Calculations on Na3SbS4 (I-43m) (-1% uniaxial strain along [111]) with GGA-PBEsol (remark: without LO-TO splitting) yield a top optical phonon of 372 cm-1.

With PBE+D3(BJ), we obtain for LuIn2Ga (P4/mmm) (+1.6% uniaxial strain along [100]) a volume of 21.7 Å³/atom.

Calculations on rhombohedral AlBi2FeO6 (R3) with PET-OMat-S (machine-learned potential) yield an elastic constant C44 of 47.72 GPa, a Poisson's ratio (Hill average) of 0.292, a longitudinal speed of sound in a polycrystal of 4.825 km/s, a transverse speed of sound in a polycrystal of 2.614 km/s and an elastic Debye temperature of 377.8 K.

Calculations on orthorhombic TiSiO4 (Cmmm) (+1% uniaxial strain along [001]) with PBE0 yield a computed band gap of 3.35 eV.

With SevenNet-0 (machine-learned potential), we obtain for monoclinic HfCo2PdSi4 (Pm) (-0.75% biaxial strain in the (010) plane) an energy relative to the unstrained cell of 0.614 meV/atom and a mean in-plane stress, positive in tension of -0.906 GPa.

Calculations on rhombohedral AlGaO3 (R32) with GGA-PBEsol yield a density of 5.254 g/cm³, a mean distance to the nearest neighbour of 1.897 Å, a lattice constant a of 4.894 Å, a lattice constant c of 13.23 Å and a mean distance from the Al site to its 6 nearest neighbours of 1.927 Å.

With GGA-PBEsol, we obtain for trigonal EuSnN2 (P3m1) a net moment of 1.65 μB/atom.

With PBE+D3(BJ), we obtain for B4N3P (R-3m) (+3% shear strain between [1-100] and [11-20]) (remark: doubtful) a hole mass (harmonic mean over directions) of 1.043 m_e.

With LDA, we obtain for rhombohedral Sn2SeTe (R-3m) (+4.5% uniaxial strain along [1-100]) a computed band gap of 0.00 eV.

With GFN1-xTB (tight binding), we obtain for orthorhombic Ti4CN3 (Cmmm) (-2% biaxial strain in the (001) plane) a volume of 9.2 Å³/atom.

Calculations on monoclinic Cd4AsPCl2 (Pm) (Pm order with 46% unlike pairs) with rev-vdW-DF2 yield a volume of 29.4 Å³/atom.

Calculations on ScAlN2 (P4/mmm) (+2% biaxial strain in the (110) plane) with GGA-PBE yield a strain normal to the (110) plane of -1.237 %.

With r²SCAN, we obtain for tetragonal Cu2CdZnO4 (P4/mmm) a bulk modulus of 178 GPa.

Calculations on GaN with r²SCAN0 yield a computed smallest direct gap of 3.941 eV. Experiment gives it a band gap of 3.39 eV (300 K).

With PET-OMat-S (machine-learned potential), we obtain for rock-salt LaAs (Fm-3m) (at 4 GPa) a volume of 28.1 Å³/atom. When LaAs (Fm-3m) at ambient pressure is measured, the volume is 29.09 Å³/atom (diffraction).

Calculations on PbTiO2S (P4/mmm) with r²SCAN yield a lattice constant a of 3.947 Å, a lattice constant c of 4.944 Å, a density of 6.880 g/cm³ and a mean distance to the nearest neighbour of 2.237 Å.

With GGA-PBEsol, we obtain for Pd3Ni3Sn2 (Pmm2) a computed band gap of 0.00 eV.

Calculations on h-BN (P63/mmc) (-2.4% uniaxial strain along [1-100]) with SCAN (remark: doubtful) yield a hole mass (harmonic mean over directions) of 1.226 m_e.

Calculations on InGaP2 (P3m1) with PBE0 yield a computed smallest direct gap of 2.083 eV. In the lab, InGaP2 (alloy, F-43m) shows a band gap of 1.9 eV (295 K).

Calculations on trigonal WTiS3Te (P3m1) with GGA-PBEsol yield a density of states within about 0.2 eV of the Fermi level of 0.345 states/eV per atom and a largest spin moment on one atom of 0.002 μB.

Calculations on K2MgC2O6 (R-3m) with GGA-PBEsol yield a volume of 12.0 Å³/atom.

With Tersoff (force field), we obtain for Ge7Si (P3m1) (-2.25% uniaxial strain along [11-20]) a lowest optical phonon at the zone centre (negative if imaginary) of 74.73 cm⁻¹.

Calculations on tetragonal Ga2AlP3 (I-4m2) with GW (G₀W₀@PBE) yield a computed band gap of 2.25 eV.

Calculations on tetragonal Ba2ZrTiO6 (P4/mmm) (at 10 GPa) with LDA yield a volume of 12.7 Å³/atom.

With PBE+D3(BJ), we obtain for Zn2PBr (R3m) a lattice constant a of 3.985 Å, a lattice constant c of 20.35 Å, a density of 4.302 g/cm³, a mean distance to the nearest neighbour of 2.361 Å, a shortest distance from Br to its first shell of neighbours of 2.638 Å and a longest distance from Br to its first shell of neighbours of 2.638 Å.

With PET-OMat-S (machine-learned potential), we obtain for monoclinic La2MnSnO6 (C2/m) a shear modulus (Hill average) of 45.49 GPa and a Young's modulus (Hill average) of 121.8 GPa.

With WC, we obtain for L12 Ni3Fe (Pm-3m) (at 5 GPa) a density of states within about 0.2 eV of the Fermi level of 0.697 states/eV per atom, a mean Fermi velocity of 3.137 10⁵ m/s, a spin polarisation near the Fermi level of -56.51 % and a largest spin moment on one atom of 2.871 μB. Experimentally, Ni3Fe (Cu3Au type, Pm-3m) at ambient pressure has an ordered moment of 2.99 μB (for Fe, ordered state).

Calculations on rhombohedral TiW4 (R-3m) with PET-OMat-S (machine-learned potential) yield a lowest optical phonon at the zone centre (negative if imaginary) of 152.3 cm⁻¹.

Calculations on hexagonal MoPtSe4 (P-6m2) (at 1.5 GPa) with rev-vdW-DF2 yield a lattice constant a of 3.358 Å, a lattice constant c of 12.41 Å, a density of 8.313 g/cm³, a mean distance to the nearest neighbour of 2.553 Å and a mean distance from the Pt site to its 6 nearest neighbours of 2.556 Å.

Calculations on beta-Ti with EAM (force field) yield a volume of 16.8 Å³/atom. In the lab, Ti (Im-3m) shows a volume of 17.68 Å³/atom (298 K, diffraction).

Calculations on cubic Sr2FeI6 (Fm-3m) with GGA-PBE (remark: doubtful: it includes the strain energy of another functional's geometry) yield an energy of formation of -0.99 eV/atom.

Calculations on trigonal SnO2 (P3121) (+0.5% biaxial strain in the (10-10) plane) with PBE0 (remark: doubtful: the k-points may have missed a band edge, or a crossing of bands) yield a computed band gap of 4.17 eV. Measurements on unstrained SnO2 (rutile, P42/mnm) find a band gap of 3.8 eV (powder, UV-vis-NIR diffuse reflectance).